DFT results

compound & symmetry & case & experimental value & method & remark & result \\
\hline
AuCoSi$_{2}$ & Pmn2$_{1}$, no. 31 & uniaxially strained by -2.4% along [100] & - & PBE & - & distance from silicon to the furthest atom in its first coordination sphere 2.704 angstrom; mean lateral strain ε$_{lat}$ 0.951 % \\
TaBa$_{2}$ScO$_{6}$ & P4/mmm, no. 123 & ordered, space group P4/mmm, 33% unlike pairs & - & HSE06 & doubtful: it includes the strain energy of another functional's geometry & ΔE vs. Pmm2 order 0.659 meV atom⁻¹ \\
MgCdSSe & P3m1, no. 156 & - & - & PBE+D3(BJ) & - & calculated direct gap E$_{g}$,dir 1.290 eV \\
CdZn$_{2}$SnO$_{4}$ & Pm, no. 6 & - & - & PBEsol & - & average of the 4 shortest interatomic distances from the Sn site 2.161 angstrom \\
wurtzite CdTe & P63mc & +2% biaxial strain in the (11-20) plane & CdTe (P63mc): band gap 1.47 eV (film, UV-Vis absorption) & PBE0 & - & calculated E$_{gap}$ 1.92 eV \\
AlInCu$_{2}$O$_{4}$ & P$\bar{3}$m1, no. 164 & - & - & SevenNet-l3i5+D3(BJ) (machine-learned potential) & - & volume per atom 11.9 Å³/atom \\
Nb$_{2}$Ta$_{2}$AsP$_{3}$ & Pmm2, no. 25 & uniaxially strained by +2.4% along [100] & - & optB86b-vdW & doubtful: the k-mesh, or the interpolation on it, may be too coarse & density of states within about 0.2 eV of the Fermi energy 0.122 states/eV per atom \\
Ti$_{2}$NbHf$_{2}$C$_{5}$ & R3m, no. 160 & +0.75% (0001) biaxial strain & - & r2SCAN & - & density of states within about 0.2 eV of the Fermi energy 0.216 states/eV per atom; energy relative to the unstrained structure 2.258 meV atom⁻¹; mean biaxial stress (tension positive) 4.344 GPa \\
Mn2Fe3Pt4Ni3 & Amm2 & +3% uniaxial strain along [001], other dimensions held & - & PBE & - & ⟨d$_{NN}$⟩ 2.640 angstrom; shortest Pt nearest-neighbour distance 2.644 angstrom; distance from platinum to the furthest atom in its first coordination sphere 2.773 angstrom \\
NiBi & Fm-3m & on the lattice of CuBi & unstrained NiBi (B8_1, P63/mmc): band gap 0 eV (a metal, no gap) & PBE & - & calculated E$_{gap}$ 0.00 eV \\
CsBrF & I4/mmm, no. 139 & -1.5% (001) biaxial strain & - & PBEsol & doubtful & direction-averaged hole mass m$_{h}$ (harmonic mean) 2.543 m_0 \\
Ga$_{2}$CO & P3m1, no. 156 & - & - & TPSS & - & density of states within about 0.2 eV of the Fermi energy 0.130 states/eV per atom \\
TiSnHf$_{2}$O$_{8}$ & I$\bar{4}$2m, no. 121 & - & - & MACE-MPA-0+D3(BJ) (machine-learned potential) & - & single-crystal elastic constant C11 421.3 GPa; single-crystal elastic constant C12 142.8 GPa; single-crystal elastic constant C13 101.1 GPa; single-crystal elastic constant C33 312.9 GPa; single-crystal elastic constant C44 14.99 GPa \\
Tl$_{3}$AsS$_{3}$ & R3m, no. 160 & -1% (11$\bar{2}$0) biaxial strain & - & LDA & - & direction-averaged hole mass m$_{h}$ (harmonic mean) 0.349 m_0 \\
Mo$_{2}$S$_{2}$SeTe & P3m1, no. 156 & +1% (0001) biaxial strain & - & PBE+rVV10L & - & direction-averaged hole mass m$_{h}$ (harmonic mean) 1.008 m_0; energy relative to the unstrained structure 2.632 meV atom⁻¹; mean biaxial stress (tension positive) 2.092 GPa \\
TiGe$_{2}$O$_{6}$ & C2, no. 5 & +2.25% (001) biaxial strain & - & PBE0 & - & calculated E$_{gap}$ 6.74 eV \\
Nb4AlN5 & C2/m & -3% biaxial strain in the (100) plane, other dimensions held & - & r2SCAN & - & density of states within about 0.2 eV of the Fermi energy 0.322 states/eV per atom; energy relative to the unstrained structure 36.40 meV atom⁻¹; mean biaxial stress (tension positive) -20.30 GPa \\
In$_{7}$NP$_{3}$As$_{3}$ & Imm2, no. 44 & +0.75% (001) biaxial strain & - & PBEsol & - & energy relative to the unstrained structure 0.688 meV atom⁻¹; mean biaxial stress (tension positive) 0.625 GPa \\
SnGe & P6$_{3}$mc, no. 186 & - & - & PBEsol & - & ρ$_{calc}$ 5.577 g/cm3; ⟨d$_{NN}$⟩ 2.641 angstrom; lattice constant a 4.308 angstrom; unit-cell edge length c 7.089 angstrom; average of the 4 shortest interatomic distances from the Sn site 2.645 angstrom \\
ReWS$_{4}$ & P2$_{1}$/m, no. 11 & under 6 GPa & - & r²SCAN+rVV10 & - & density of states within about 0.4 eV of the Fermi energy 0.258 states/eV per atom \\
MoSSe & P63mc & +1.6% uniaxial strain along [1-100] & - & GFN1-xTB (tight binding) & doubtful: it relaxed to a cell whose proportions differ from the given one's by over 8% & softest optical mode frequency at q = 0 (negative if unstable) 16.24 1/cm \\
TiSiO4 & R-3m & - & - & PBE & - & electron band mass 1.26 m_0 \\
Ta$_{2}$LiRbO$_{6}$ & Pmm2, no. 25 & uniaxially strained by +2% along [100], zero transverse strain & - & PBEsol & - & σ (uniaxial, tension positive) 7.264 GPa \\
TlAlSb2 & P-4m2 & +4.5% shear strain between [100] and [001] & - & PBEsol & - & ⟨d$_{NN}$⟩ 2.720 angstrom; shortest Tl nearest-neighbour distance 2.837 angstrom; distance from thallium to the furthest atom in its first coordination sphere 2.874 angstrom \\
D88 Ti$_{5}$Si$_{3}$ & - & - & - & PBE & - & density of states within about 0.4 eV of the Fermi energy 0.729 states/eV per atom \\
Ge$_{3}$Si$_{3}$N$_{8}$ & Cc, no. 9 & - & - & r2SCAN & - & lattice constant a 7.988 angstrom; lattice parameter b 13.81 angstrom; unit-cell edge length c 5.776 angstrom; ρ$_{calc}$ 4.318 g/cm3; ⟨d$_{NN}$⟩ 1.750 angstrom; angle between the a and c axes of the conventional cell 90.10 ° \\
MoTe$_{2}$ & - & 2D form & - & LAK & - & CBM depth below vacuum 3.81 eV \\
PbSi$_{5}$C$_{5}$Sn & P3m1, no. 156 & +0.8% (0001) biaxial strain & - & rev-vdW-DF2 & - & volume per atom 13.9 Å³/atom \\
cubic Rb$_{2}$Te & - & - & - & CHGNet 0.3.0 (machine-learned potential) & - & bulk modulus B$_{0}$ 9 GPa \\
Al$_{2}$AgCuSe$_{4}$ & I$\bar{4}$, no. 82 & -1% (001) biaxial strain & - & MACE-MPA-0+D3(BJ) (machine-learned potential) & - & volume per atom 22.7 Å³/atom \\
Sn & Fm$\bar{3}$m, no. 225 & - & Sn (I41/amd): volume 27.05 Å³/atom (diffraction) & SevenNet-0 (machine-learned potential) & - & volume per atom 28.0 Å³/atom \\
Al$_{6}$GaNAs$_{6}$ & Cm, no. 8 & - & - & rSCAN & doubtful & electron band mass 0.56 m_0 \\